Simulation summary

In$_3$PAsSb (Imm2), (1 0 0)-oriented surface, d$_{slab}$ = 6.5 Å; PBE; ionization potential: 4.66 eV
wurtzite GaP, (11-20)-oriented surface, d$_{slab}$ = 9.7 Å; revPBE; ionization potential: 5.43 eV; vs experimental value: GaP (F-43m): ionisation energy = 5.86 eV
indium antimonide InSb, thin (10-10)-oriented layer, ≈12 Å thick, Sb → Bi substitution at the outermost Sb sites; r2SCAN; ionization potential: 4.27 eV
Cd$_2$ZnS$_2$Se (Imm2), (0 1 0)-oriented surface, d$_{slab}$ = 8.3 Å; HSE06@PBE; ionization potential: 6.38 eV
Ga$_3$P$_2$Sb (P3m1), (11-20)-oriented surface, d$_{slab}$ = 4.0 Å; LDA; ionization potential: 5.45 eV
hafnium titanium oxide HfTiO$_4$ (P2$_1$/c), (0 0 1)-oriented surface, d$_{slab}$ = 10.4 Å; LDA; ionization potential: 6.90 eV
zinc-blende SiGe, (1 1 0)-oriented surface, 5.9 Å film with H-terminated surfaces; LDA; ionization potential: 4.75 eV
platinum sulfide PtS (P4$_2$/mmc), (1 0 1)-oriented surface, d$_{slab}$ = 18.3 Å; PBE; ionization potential: 5.44 eV
rutile SnO$_2$ (P4$_2$/mnm), (1 0 0)-oriented surface, d$_{slab}$ = 7.2 Å; PBEsol; ionization potential: 8.02 eV; vs experimental value: SnO2 (rutile, P42/mnm): ionisation energy = 8.5 eV
beta-Ge3N4 (P63/m), (0001) surface, 4.6 Å film; PBE+D3; ionization potential: 6.11 eV
magnesium zinc oxide MgZnO$_2$ (I4$_1$/amd), (0 0 1)-oriented surface, d$_{slab}$ = 10.6 Å; r2SCAN+rVV10; ionization potential: 4.66 eV
Sn2GeSeTe2 (P3m1), (11-20) surface, 8.5 Å film; PBEsol; ionization potential: 4.60 eV
CsI, (001) film, about 8 Å thick; r2SCAN; ionization potential: 5.65 eV
reidite (ZrSiO$_4$) (I4$_1$/a), (0 0 1)-oriented surface, d$_{slab}$ = 8.0 Å; PBE; ionization potential: 7.39 eV
CdI2-type H$_2$ZnO$_2$, 2D slab, 1-layer slab; PBE+D3(BJ); ionization potential: 3.94 eV
hexagonal ZnS, (10-10)-oriented surface, d$_{slab}$ = 13.1 Å; PBEsol; ionization potential: 5.96 eV; vs experimental value: ZnS (phase not stated): ionisation energy = 7.5 eV
AgGaSeTe (Cc), (0 1 0)-oriented surface, d$_{slab}$ = 12.9 Å; PBEsol; ionization potential: 5.34 eV
Zn$_2$PI (R3m), 2D slab, number of layers: 2; r2SCAN+D3(BJ) (remark: doubtful); ionization potential: 4.03 eV
ReVS3Te (Pmn21, No. 31), 2D slab, 2-layer slab; PBE+rVV10L (remark: doubtful); ionization potential: 3.88 eV
romarchite (SnO), 2D slab, number of layers: 3; PBEsol+D3(BJ); ionization potential: 4.35 eV; vs experimental value: SnO (P4/nmm): ionisation energy = 4.65 eV (film, p-type, measured in air, photoelectron spectroscopy in air)
zirconium platinum germanide ZrPtGe (F-43m), (1 1 0)-oriented surface, d$_{slab}$ = 8.7 Å; PBEsol; ionization potential: 3.98 eV
CaV2O6 (C2/m), (110) surface, 10.3 Å film; PBEsol; ionization potential: 7.39 eV
BSb, 2D slab; HSEsol; ionization potential: 4.83 eV
barium hafnium nitride BaHfN$_2$ (R3m), (11-20)-oriented surface, d$_{slab}$ = 3.6 Å; HSE06; ionization potential: 3.67 eV